Computed values

Within DFT (r2SCAN), the neutral point defect V_Mo (site 1 of 2) in TaWMo2N4 [C2, monoclinic] (supercell of 24 atoms) is found to have a mean radial displacement of the defect's first coordination shell (positive outward) of 0.057 Å and a largest displacement of a host atom of 0.081 Å. Hf3Si2(101) [P4/mbm, tetragonal] (4.8 Å slab) was studied in DFT (PBEsol), where its D(E) averaged from about 0.2 eV below to about 0.2 eV above EF equals 0.968 states/eV per atom. Within BEEF-vdW, a (110) film of Ti4IrCu (about 8 Å thick, with Au for the outermost Cu) is found to have a net spin moment of 0.20 μB per atom. An atomically thin sheet of MgAu2F8 [C2/m, monoclinic] (1L) was studied in HSE06+D3, where its cleaving energy equals 0.27 J/m2. AuAl(100) [I4/mcm, tetragonal] (13.1 Å slab) was studied in hybrid DFT (HSE06), where its electron work function equals 4.08 eV. The (100) surface of YbCuAs2 [P4/nmm] (3.9 Å film) was studied in PET-OMat-S (machine-learned potential), where its surface formation energy equals 0.92 J/m2. The neutral point defect Al_Sb (site 1 of 6) in GaAlSb2 [Pmm2, orthorhombic] (24-atom supercell, referenced to the pure elements) was studied in PET-OMAD-S (machine-learned potential), where its E_form equals 2.04 eV. Within AM05, a neutral Se vacancy (site 1 of 2) in MnSe [R-3m] (24-atom cell, Se-rich) (remark: not the ground state; doubtful: it includes the strain energy of another functional's geometry) is found to have an E_form of 2.87 eV. Within DFT (LDA), Sc4Bi2O(100) [I4/mmm, tetragonal] (8.6 Å slab) is found to have a D(E) averaged from about 0.2 eV below to about 0.2 eV above EF of 1.132 states/eV per atom. The neutral point defect V_Sr in SrZr2Pt2 [I4/mmm, tetragonal] (supercell of 25 atoms) was studied in DFT (PBEsol), where its D(E) averaged from about 0.4 eV below to about 0.4 eV above EF equals 0.597 states/eV per atom. Hf3ZrNi4Ga2Sb2 [C2, monoclinic] was studied in hybrid DFT (HSE06), where its formation energy per atom equals -0.80 eV per atom. CoPtNi3Al3 [P4mm] was studied in DFT (LDA) (remark: doubtful: it includes the strain energy of another functional's geometry), where its formation energy per atom equals -0.54 eV per atom. CaAl2O4 [P21/m] was studied in DFT (r2SCAN), where its atomic volume equals 10.3 Å^3/atom. As measured, CaAl2O4 (P21/c) has a volume of 12.76 Å³/atom (diffraction). δ′-Ti2N [I41/amd] was studied in DFT (PBEsol), where its formation energy per atom equals -1.45 eV per atom. Experiment gives Ti2N (P42/mnm) a formation enthalpy of -397.4 kJ/mol, or -1.373 eV/atom (handbook value quoted as experimental). Within DFT (r2SCAN), Rh6CoPt2(100) [C2/m, monoclinic] (21.6 Å slab) is found to have an electron work function of 4.67 eV. A neutral Ba vacancy (site 3 of 4) in Ba4Au3Al [Pmm2] (32-atom cell, from the pure elements) was studied in optPBE-vdW (remark: doubtful: it includes the strain energy of another functional's geometry), where its E_form equals 1.65 eV. Zr3Hf3Ge2P [P-62m] was studied in DFT (PBEsol), where its formation energy per atom equals -0.93 eV per atom. The (110) surface of Rh4Co [I4/m] (4.2 Å film) was studied in PBEsol+SOC, where its electron work function equals 4.69 eV. Within r²SCAN+D3(BJ)-ATM, Bi substituting for Si in orthorhombic BeSiN2 [Pna21] (1 in 16) (remark: doubtful: the cell isn't fully relaxed) is found to have a total magnetic moment per cell of 1 Bohr magnetons and a maximum spin magnetic moment on a single atom of 0.193 Bohr magnetons. Within PET-OMat-S (machine-learned potential), AgSn2Bi [Cmcm, orthorhombic] is found to have a lowest optical phonon frequency at Γ (imaginary shown as negative) of 19.11 cm^-1. TaMoO4(100) [Cmmm, orthorhombic] (13.9 Å slab) was studied in BEEF-vdW, where its D(E) averaged from about 0.2 eV below to about 0.2 eV above EF equals 0.493 states/eV per atom. Within DFT (LDA), Y2NbVO8 [I-4m2, tetragonal] is found to have a hole effective mass (harmonic mean over directions) of 7.888 m_e. Within PET-OMAD-S (machine-learned potential), the (010) surface of GaAl3N2P2 [Cm] (3.5 Å film) is found to have a surface formation energy of 0.49 J/m2. The point defect S_Se (site 1 of 2) in Sc5SbSe4 [C2/m, monoclinic] (1 out of 12) was studied in DFT (r2SCAN), where its lattice parameter along the a axis equals 6.794 Å, its b equals 19.57 Å, its unit-cell edge length c equals 3.908 Å, its average nearest-neighbor distance at the 6-coordinate dopant site equals 2.589 Å and its per-atom volume change ΔV/V0 equals -0.713 %.